DFT results

compound, symmetry, case, method, result, measured
NaOH·H2O, Cc, -, r²SCAN, d_h 31.0 pC/N; largest shear piezoelectric strain constant 88.6 pC/N; largest squared coupling factor of the thickness-shear mode 45.9 %, -
orthorhombic LaTeBr, "Pmmn, no. 59", -, r²SCAN, electronic dielectric constant 5.17, -
cubic Sr3PbO4, "Pm-3m, no. 221", -, r2SCAN+rVV10, E_form -2.6 eV/atom, -
orthorhombic calcium carbodiimide, "Pnnm, no. 58", -, "a learned potential, quasi-harmonic to first order, on a structure that the potential relaxed and DFT didn't", axial thermal expansivity (1/c)(dc/dT) at 300 K from an ML potential 13.2 ppm/°C, -
CaPtSi3, I4mm, -, "PBEsol, Reuss's bound at 300 K", PBEsol-calculated K_Reuss at 300 K 106.4 GPa, -
rhombohedral PtRhTe2, "R3m, no. 160", -, r2SCAN+rVV10, net magnetic moment μ 0.0 μB per atom, -
KNa2B3O6, Cc, no spin, r²SCAN, volume per atom 12 Å³ per atom, -
orthorhombic LaIrB, "Cmce, no. 64", -, r²SCAN, volume per atom 19 Å³ per atom, -
rhombohedral Ta2V3Os, "R-3m, no. 166", -, GGA-PBEsol, logarithmic average phonon frequency ω_log 21.5 meV; clean-limit London penetration depth 57 nm; ξ_clean 1357 nm; product λ⟨ω²⟩ of EPC constant and mean square phonon frequency 251 meV², -
hexagonal Co3Ge2Si, "P-62m, no. 189", -, r²SCAN, net magnetic moment μ 0.0 μB per atom, -
HfZrN2, R-3m, -, GGA-PBEsol, logarithmic average phonon frequency ω_log 29.3 meV; clean-limit London penetration depth 31 nm; ξ_clean 111 nm; superconducting gap variation over the Fermi surface 42 %; product λ⟨ω²⟩ of EPC constant and mean square phonon frequency 1092 meV², -
rhombohedral Sr2H2(BH4)I, "R3m, no. 160", -, r²SCAN, computed minimum vertical gap between the valence and conduction bands 3.65 eV, -
MgCu2-type ScAl2, -, -, GGA-PBEsol, 300 K nanowire resistivity for a square cross section 8 nm on a side 35.0 μΩ-cm, -
A15 Zr3Sn, Pm-3n, -, GGA-PBEsol, 300 K nanowire resistivity for a square cross section 8 nm on a side 95.7 μΩ-cm, -
CsSnVO4, P3m1, -, r2SCAN+rVV10, volume per atom 21 Å³ per atom, -
cubic Y2HgS4, "Fd-3m, no. 227", -, r²SCAN, net magnetic moment μ 0.0 μB per atom, -
hexagonal InTi4N3, "P-6m2, no. 187", -, r²SCAN, root mean square Fermi velocity 2.61 10⁵ m/s, -
Pb2ThS4, I-42d, -, r2SCAN+rVV10, frequency of the lowest Γ-point optical mode 34 cm⁻¹; ω_max(Γ) with LO–TO splitting 295 cm⁻¹, -
hexagonal ScIrSn, "P-62m, no. 189", -, r²SCAN, volume per atom 19 Å³ per atom, -
rhombohedral LiWO3, "R3c, no. 161", -, GGA-PBEsol, volumetric mass density 7.62 g/cm³; density of states at the Fermi level 0.26 per eV per atom, -
tetragonal CaPt2O4, "P4_2/mmc, no. 131", -, "r2SCAN, for the best-conducting or the mean polarisation", energy of the lowest-lying plasmon mode for the most conducting or the mean polarization 2.56 eV, -
tetragonal In3Sn, "P4/mmm, no. 123", -, r²SCAN, net magnetic moment μ 0.0 μB per atom, -
tetragonal BaSr3H4I4, "P4mm, no. 99", -, r2SCAN+rVV10, computed minimum vertical gap between the valence and conduction bands 3.45 eV, -
orthorhombic Ca2HfS4, "Cmmm, no. 65", carriers: electrons, "a calculation of masses (PBEsol's bands fitted to HSE06's, without spin-orbit coupling)", "HSE06 conduction-band effective mass in the light-mass direction 0.25 m_e; HSE06 conduction-band effective mass in the heavy-mass direction 2.00 m_e; HSE06 electron DOS mass 0.74 m_e; assured DOS mass m_d* for electrons from HSE06 0.73 m_e; N_v*K* (electrons, HSE06) 1.7; assured electron complexity factor (HSE06) 1.6", -
ε-NiIn, -, -, "phonons alone in PBEsol, at 300 K", electron mean free path λ (300 K) 16.7 nm, -
orthorhombic RaAu, "Cmcm, no. 63", -, GGA-PBEsol, logarithmic average phonon frequency ω_log 6.0 meV; product λ⟨ω²⟩ of EPC constant and mean square phonon frequency 14 meV², -
tetragonal ZnB2S4, "I-4, no. 82", -, r²SCAN, frequency of the highest optical mode at q = 0 neglecting LO–TO splitting 680 cm⁻¹; Raman shift of the strongest line from 120 to 400 cm⁻¹ 290 cm⁻¹; absolute Raman efficiency of the dominant line in the 120–400 cm⁻¹ window 332.4 10⁻⁹ per cm and steradian; total Raman scattering efficiency in the 120–400 cm⁻¹ range (excluding LO modes) 657.7 10⁻⁹ per cm and steradian; area of the most intense Raman band in the 120–400 cm⁻¹ range as a percentage of the full-spectrum area 39 %, -
double perovskite Ba2LuNbO6, -, -, r²SCAN, m_e* 0.76 m_e, -
orthorhombic CaHSeI, "Pnma, no. 62", -, r2SCAN+rVV10, volume per atom 28 Å³ per atom, -
hexagonal KCd(CO3)F, "P-6m2, no. 187", -, r²SCAN, computed E_g 2.7 eV, "optical gap 5.11 eV (powder, diffuse reflectance)"
monoclinic ZnGaO(AsO4), "C2/c, no. 15", -, r²SCAN, computed minimum vertical gap between the valence and conduction bands 2.69 eV, -
Tl2SeO4, Pnma, -, HSE06, computed minimum vertical gap between the valence and conduction bands 4.47 eV, -